1. ScInN2 [Pmc2_1], using the InGaN2 cell parameters: PBEsol calculated band gap 2.11 eV
2. C12H8Br2AuN4 [P-1], at 2.5 GPa: MS-PBEl calculated band gap 0.00 eV
3. Mg3STe2 [Imm2]: HSE06 calculated band gap 2.84 eV
4. Rb2NaSbO4 [I-4]: PBEsol calculated band gap 2.62 eV
5. Ta2Zr4SiC4 [C2/m], pressure: 2 GPa: HSE03+SOC calculated band gap 0.00 eV
6. perovskite manganese metatitanate: r2SCAN (remark: not the ground state; doubtful) calculated band gap 1.13 eV
7. Zn6SSe2Te3 [Pm]: HSE06@PBE calculated band gap 1.86 eV
8. CaH2S2 [P-3m1], using the SrH2S2 cell parameters: rVV10 calculated band gap 3.21 eV
9. C3H12InN [R3m], at 3 GPa: GW (G0W0 from PBEsol) calculated band gap 6.84 eV
10. InLiGe [F-43m], using the LiInSn cell parameters: LDA calculated band gap 0.00 eV
11. Ga2BaB2O7 [Cmcm], ε_biax = -1.5% in the (001) plane: HSE06 calculated band gap 6.02 eV
12. CoI3 [C2/m], -1.6% uniaxial strain parallel to [010]: SCAN+rVV10 calculated band gap 0.95 eV
13. InPtSr [Pnma]: LDA calculated band gap 0.00 eV
14. SnAgCs2Br5Cl [I4mm]: HSE06 calculated band gap 0.00 eV
15. Al6NiRuTi4 [Imm2]: HISS calculated band gap 0.00 eV
16. PdSrSe [I4_1md]: HSE06 calculated band gap 0.66 eV
17. Ni5Cu5Co2 [C2/m], ε_biax = -0.75% in the (001) plane: PBEsol calculated band gap 0.00 eV
18. Hg2Mg2SSe3 [R3m]: PBE0 calculated band gap 1.52 eV
19. AgTiBr6 [P-1]: r2SCAN calculated band gap 0.00 eV
20. Co3Ni [P-6m2], at 8 GPa: PBEsol calculated band gap 0.00 eV
21. AlGa2B2As5 [P1]: r2SCAN calculated band gap 0.79 eV
22. Cu3Ni2 [Immm]: HISS (remark: doubtful: the cell isn't fully relaxed) calculated band gap 0.00 eV
23. chromium thiochloride [Pmmn], +1% biaxial strain in (001), no Poisson relaxation: rev-vdW-DF2 calculated band gap 0.29 eV
24. La4Ti3O12 [R-3], -1% biaxial strain in the (11-20) plane: r2SCAN calculated band gap 3.35 eV; vs expt.: La4Ti3O12 (R-3): optical gap 3.9 eV (at an unstated temperature, from a diffuse-reflectance Tauc plot, on a powder)
25. GaFe5 [C2/m], FM state: MS0 calculated band gap 0.00 eV
26. Hf2ZrSe4Te2 [Cm], at 4 GPa: LDA calculated band gap 0.00 eV
27. Y3As2Bi [P-3m1], ordered P3m1 structure with 17% unlike-atom pairs: HSE06 calculated band gap 0.00 eV
28. double perovskite barium manganese tungstate: HSEsol (remark: not the ground state) calculated band gap 2.34 eV
29. PbN3Br [P21/m], on the lattice of PbN3Cl: evGW0@PBEsol calculated band gap 4.07 eV
30. KAgPtF6 [P312], +2% biaxial strain in the (0001) plane, other dimensions held: LDA calculated band gap 2.09 eV
31. La2Au2Cu [C2/m]: TASK calculated band gap 0.00 eV
32. Rh6NbTa [P4/mmm], ε_biax = -4.5% in the (001) plane: r2SCAN calculated band gap 0.00 eV